First-principles data

According to PET-MAD, harmonic, on a structure that the potential relaxed and DFT didn't, orthorhombic CaAg$_2$HfO$_4$ [Pbcn] has a lowest optical phonon at Γ (negative if imaginary) by a learned potential of 26 cm⁻¹, a highest phonon at Γ without the LO shift by a learned potential of 728 cm⁻¹, a lowest phonon among the waves that double the cell (negative if imaginary) by a learned potential of 16 cm⁻¹, a most imaginary phonon (negative, or 0 if there is none) by a learned potential of 0 cm⁻¹, a top of the phonon spectrum by a learned potential of 728 cm⁻¹ and a mean phonon frequency by a learned potential of 294 cm⁻¹.

At the r2SCAN level, Ba3La2Sb4 [C2/c] shows a volume of 38.3 Å³ per atom.

At the r2SCAN level, orthorhombic Ga$_2$RuO$_6$ [Pbcn] shows a net magnetic moment of 0.00 μB per atom.

At the r2SCAN+rVV10 level, Mn3SiSe5 [C222] shows a formation energy of -0.76 eV per atom.

According to PBEsol, ScHf4CoPd14 [P4/m] has a volume of 15.2 Å³ per atom.

According to r2SCAN, hexagonal Nb$_2$MnCoSi$_2$ [P-62m] has a formation energy of -0.59 eV per atom.

At the r2SCAN level, hexagonal WFe [P6$_3$/mmc] shows a volume of 13.7 Å³ per atom.

At the r2SCAN level, Co2Ru5 [C2/m] shows a density of 11.57 g/cm³, an energy above competing phases of 24 meV/atom, a cohesive energy of 5.82 eV/atom and a states at Fermi level of 0.81 per eV per atom.

At the r2SCAN level, monoclinic La$_5$Ni$_2$As [P2$_1$/m] shows a formation energy of -0.56 eV per atom.

According to r2SCAN+rVV10, hexagonal YZr$_2$Te$_3$ [P6$_3$/mmc] has a density of 7.11 g/cm³, an energy above competing phases of 127 meV/atom, a cohesive energy of 5.11 eV/atom and a states at Fermi level of 0.56 per eV per atom.

According to r2SCAN, tetragonal Mn$_2$IrSi [I-4m2] has a net magnetic moment of 0.00 μB per atom.

At the r2SCAN level, monoclinic MnTiN$_2$ [P2/c] shows a formation energy of -1.20 eV per atom.

According to r2SCAN, rhombohedral Ag$_2$NbO$_3$ [R-3] has a volume of 14.6 Å³ per atom.

According to r2SCAN+rVV10, orthorhombic ZnSnSb$_2$ [Pmma] has a formation energy of -0.05 eV per atom.

At the PBEsol+DMFT at 600 K with a fixed double counting level, tetragonal Pd$_2$CoIn [I4/mmm] (double counting: fixed, kelvin: 600) shows a magnetic ions' share of the states at the poorer edge of the gap by DMFT, taken as 0 if there is no gap or a wide band sets it of 0.00 %.

According to r2SCAN, Fe2Ge [Pbcm] has a formation energy of 0.04 eV per atom.

According to r2SCAN+U, monoclinic CrReO$_4$ [C2/m] has a volume of 10.3 Å³ per atom. Experimentally, it has a volume of 10.23 Å³/atom (diffraction).

According to r2SCAN+rVV10, orthorhombic Y$_2$ZnSe$_4$ [Pnma] has a calculated least direct gap of 2.24 eV.

At the r2SCAN level, trigonal BeZrTe [P-3m1] shows a net magnetic moment of 0.00 μB per atom.

According to HSE06, orthorhombic KMgMnF$_6$ [Cccm] has a mean altermagnetic splitting in HSE06 of 0.100 eV.

At the r2SCAN+U level, rhombohedral LiMoO$_2$ [R-3m] shows a calculated least direct gap of 3.56 eV.

At the r2SCAN level, tetragonal MgGe$_2$As$_2$ [I4$_1$/amd] shows a shear modulus of 27 GPa and a Young's modulus of 70 GPa.

According to r2SCAN+rVV10, monoclinic Mg$_3$Sb$_2$As$_4$ [Cm] has a formation energy of -0.41 eV per atom.

At the r2SCAN level, orthorhombic SrLaTi$_2$O$_5$F [Pmc2$_1$] shows a formation energy of -3.46 eV per atom.